Compound & Space group & Case & Theory & Result & experimental value \\
\hline
trigonal GeSe & P3m1, #156 & lattice fixed to that of GeS & HSE06 hybrid DFT & calculated bandgap 0.00 eV & unstrained GeSe (Pnma): band gap 1.0 eV (single crystal, optical absorption) \\
orthorhombic Pt3PdFe4 & C222, #21 & - & r2SCAN meta-GGA & total magnetic moment per atom 1.78 μ_B/atom & - \\